Na2CoIrS4 (111) surface (P2/m), ISPIN = 1
functional: r2SCAN+rVV10
γ_surf: 0.77 J m-2

H in Rh with 2000 ppm Ir at 150 °C and −1.5 GPa
functional: PBE with harmonic transition-state theory and trapping
remark: positive pressure is hydrostatic tension
apparent diffusivity (log10 of the value in m²/s): -12.23

RbTa2Se4 (P-6m2)
functional: PBE
total magnetic moment per atom: 0.00 Bohr magnetons per atom

Zr4In5N3 (0001) surface (P-3m1)
functional: RPBE
dissociative adsorption barrier of gas-phase H2 (RPBE): 1.86 eV
H2 dissociation TS energy (RPBE): 1.86 eV
final-state energy EFS for H2 dissociation (adjacent fragments, RPBE): 1.75 eV

Au (Fm-3m)
functional: r2SCAN+rVV10
volume: 17.2 Å³ per atom
measured: volume = 16.96 Å³/atom (diffraction)

TaWMo (113) surface (Fmm2)
functional: r2SCAN+rVV10
γ_surf: 3.45 J m-2

PbO2 (plumbic oxide) (P-3m1)
functional: rev-vdW-DF2
total magnetic moment per atom: 0.00 Bohr magnetons per atom

Ge, doped with 10^18.8 cm⁻³ Ga, grown at 900 °C with 10^−2.5 bar of hydrogen
functional: VASP (PBEsol)
base-10 logarithm of the hole concentration per cm³: 18.99
acceptor level above the valence band maximum: 0.00790 eV
dopant supersaturation: -1.10 eV

Pd3Te2 (R32)
functional: r²SCAN
total magnetic moment per atom: 0.00 Bohr magnetons per atom

La2MgNi2 (P4/mbm)
functional: r²SCAN
crystal density: 6.15 g/cm^3
cohesive energy: 4.01 eV atom⁻¹
electronic DOS g(EF): 0.714 per eV per atom

recoiling mercury atom in −1.1%-strained GaSb
functional: PBEsol Born-Oppenheimer dynamics with relativistic knock-on kinematics
threshold electron energy Eth for atomic displacement: 317 keV

NV⁻ in 3C-SiC with cap Ge, 1.3% ¹³C and 3.3% ²⁹Si
functional: r2SCAN hyperfine tensors in a cluster-correlation expansion
free-induction decay time T2*: 0.568 µs
T2^Hahn: 1.64 ms

CsRh2B2 (I4/mmm)
functional: r2SCAN+rVV10
formation energy per atom: -0.25 eV atom⁻¹

oxygen-bridged dimer H-Si(O)-O-Si-CN strained by +0.5%
functional: PBE
strain and crowding energy E_strain+crowding: 0.94 eV per dimer
E_ion: 6.69 eV

NpOSe (P4/nmm)
functional: PBEsol
f → unoccupied band transition energy within Hubbard-I: 6.5 eV

Cs2PdCl4 (caesium tetrachloropalladate(II)) (I4/mmm), (213) facet
functional: r2SCAN+rVV10
γ_surf: 0.18 J m-2

1% compressively strained H–Ge2Si2–H film with a sheet electron concentration of 1.5 × 10¹³ cm⁻²
functional: VASP (PBE, rigid bands)
band gap change due to the Stark effect: 115 meV
gate bias: 2.06 V
capacitance equivalent thickness: 1.72 nm

NdNi4In (100) surface (F-43m)
functional: RPBE
remark: on (100), next to Nd and Ni
dissociation barrier of adsorbed CO (RPBE): 1.62 eV
CO dissociation TS energy (RPBE): -0.02 eV
final-state energy EFS for CO dissociation (adjacent fragments, RPBE): -0.90 eV

PbMg2I6 (P-3m1)
functional: r2SCAN+rVV10
volume: 36.7 Å³ per atom

10^16.7 cm⁻³ Mg-doped GaAs from growth at 520 °C and anion share 0.6
functional: HSE (33% exact exchange) defect energies in mass action
base-10 logarithm of the hole concentration per cm³: 16.69
dopant supersaturation: -0.328 eV

CsKS3 (Cmc21)
functional: r2SCAN+rVV10
formation energy per atom: -1.00 eV atom⁻¹

Sc4HgSi4 (Pmmn)
functional: r²SCAN
total magnetic moment per atom: 0.00 Bohr magnetons per atom

ordered HfVAs0.5P0.5 (010) surface (Cmmm)
functional: PET-MAD, on a structure that it relaxed and DFT didn't
H adsorption energy from a machine-learned potential (structure relaxed with the same potential): -0.26 eV

anti-CdCl2-type Cs2O (R-3m)
functional: r2SCAN+rVV10
total magnetic moment per atom: 0.00 Bohr magnetons per atom

CH2-bridged silicon dimer terminated by H3C (left) and CH3 (right) at a strain of +1%
functional: Quantum ESPRESSO (PBE, equivalent core)
left-atom Si 2p BE shift: 0.48 eV
Si 2p chemical shift for the right-hand atom: 0.48 eV

Cd3TeO6 (R-3)
functional: r²SCAN
volume: 13.5 Å³ per atom

Sc3MgRu2 (P4/mmm)
functional: r²SCAN
crystal density: 5.29 g/cm^3
ΔE vs. competing phases: -21 meV atom⁻¹
cohesive energy: 4.89 eV atom⁻¹
electronic DOS g(EF): 0.60 per eV per atom

Li2Ni2O3 (R-3m)
functional: r²SCAN
weighted surface energy of the Wulff shape: 0.73 J m-2
Wulff area fraction of the main facet family: 55 %
flatness of the minimum-surface-energy crystal shape: 2.19
elongation ratio of the Wulff shape: 1
5 nm particle formation energy: -1.446 eV atom⁻¹

Si: the Si(001) surface with 2 Sn and 2 H added, structure dc2063
functional: our DFT code (PBEsol)
energy referenced to the starting point: 0.41 eV

Ca2CuN2 (I4/mmm)
functional: r²SCAN
remark: the magnetic order is undecided
total magnetic moment per atom: 0.19 Bohr magnetons per atom

Be4Te3Se (Pmn21)
functional: HSE06
volume: 20.9 Å³ per atom

rhombohedral lanthanum oxide fluoride
functional: r²SCAN
formation energy per atom: -4.16 eV atom⁻¹
measured: formation enthalpy = -1211 kJ/mol (powder, 298 K, oxide melt drop solution calorimetry)